DFT results

CuIn2AsS2 in I-4m2 by DFT-PBEsol → calculated bandgap 0.00 eV
cubic ReSSe in F4̄3m by HSE12 → calculated bandgap 1.25 eV; vs expt.: ReSSe (alloy, P-1): optical gap = 1.39 eV (exciton peak in optical absorption)
rutile GeO2 in P42/mnm by DFT-HSE06 (remark: doubtful: two programs disagree under PBEsol) → calculated bandgap 3.85 eV; vs expt.: band gap = 4.68 eV (rutile)
monoclinic Cu₃Ag₃Sn₂ in P2₁/m, 2 + 2 superlattice by DFT-HSE06 → calculated bandgap 0.00 eV
rock-salt calcium oxide in Fm3̄m by PBE0 → calculated bandgap 6.04 eV; vs expt.: band gap = 7.0 eV (NaCl type, approximate value)
trigonal Sr₂VO₃ in P3̄m1 by DFT-HSE06 (remark: not the ground state) → calculated bandgap 2.14 eV
orthorhombic TiBrClI₂ in Cmmm, 1 + 1 superlattice by HSE06+D3 → calculated bandgap 1.41 eV
rhombohedral Ti₃Te₂Se in R32 by PBEsol+DMFT → calculated bandgap 0.00 eV
Cu2PdAuSn2 in I4mm, 1 + 1 superlattice by HSE03+SOC → calculated bandgap 0.00 eV
hexagonal Cr₃Ge in P6₃/mmc by PBEsol+DMFT → calculated bandgap 0.00 eV; vs expt.: Cr3Ge (A15, Pm-3n): band gap = 0 eV (a metal, no gap)
4H-ZnSe in P63mc by DFT-PBEsol → calculated bandgap 1.25 eV; vs expt.: ZnSe (F-43m): band gap = 2.58 eV (298 K, direct)
orthorhombic bismuth niobate in Cmc2₁ by DFT-PBEsol → calculated bandgap 2.28 eV; vs expt.: BiNbO4 (phase not stated): band gap = 2.6 eV
tetragonal Cu₂AuGaS₄ in I4̄2m by DFT-r2SCAN → calculated bandgap 0.00 eV
LiCuSiS3 in P1, 2 + 2 superlattice by DFT-HSE06 → calculated bandgap 2.88 eV
monoclinic CsKCAs₂ in C2/m, 2 + 2 superlattice by DD-r2SCANH → calculated bandgap 2.75 eV
rhombohedral Zr₃Ta₃Al₂ in R32 by WC → calculated bandgap 0.00 eV
CrMnO4 in Cmcm by DFT-PBEsol (remark: not the ground state) → calculated bandgap 0.00 eV
Ni2BiSb in Amm2 by DFT-r2SCAN → calculated bandgap 0.00 eV
MgSnSi2O6, sheet by HSE06+D3 → calculated bandgap 4.53 eV
cubic CsKV₂N₄ in F4̄3m by DFT-HSE06 → calculated bandgap 1.28 eV
zinc-blende SiGe by LC-ωPBE → calculated bandgap 5.30 eV; vs expt.: Si0.5Ge0.5 (alloy, amorphous): optical gap = 1.43 eV (film, hydrogenated a-Si,Ge:H, about 50 at.% Ge, magnetron sputtered, Tauc plot)
tetragonal Ta₃Ni₂ in I4/mmm by DFT-HSE06 → calculated bandgap 0.00 eV
PdCu4Au2 in P-4m2 by DFT-r2SCAN → calculated bandgap 0.00 eV
tetragonal Fe₃Pt₄Ni in I4/mmm by DFT-r2SCAN → calculated bandgap 0.00 eV
CdPbP2 in I-42d by LAK (remark: doubtful: so small a gap may close between the k-points) → calculated bandgap 0.03 eV
tetragonal LaAg₂Pb₂ in I4/mmm by DFT-HSE06 → calculated bandgap 0.00 eV
CuPtAl3 in P2/m, 1 + 1 superlattice by DFT-r2SCAN → calculated bandgap 0.00 eV
tetragonal SrSnN₂ in I4̄2d by DFT-HSE06 → calculated bandgap 2.27 eV
orthorhombic Sn₂MoWO₈ in Pmm2, 2 + 2 superlattice by DFT-r2SCAN → calculated bandgap 0.00 eV
orthorhombic Ta₅Nb₅Mn₂ in Pmmm, 1 + 1 superlattice by MS2 → calculated bandgap 0.00 eV
orthorhombic V₂IrRh in Cmmm, 1 + 1 superlattice by rev-vdW-DF2 → calculated bandgap 0.00 eV
triclinic ScGaInAlN₄ in P1, 2 + 2 superlattice by DD-r2SCANH (remark: doubtful: the cells may differ in a second way, such as a distortion that only some of them made, so their differences needn't come from the stated change) → calculated bandgap 3.58 eV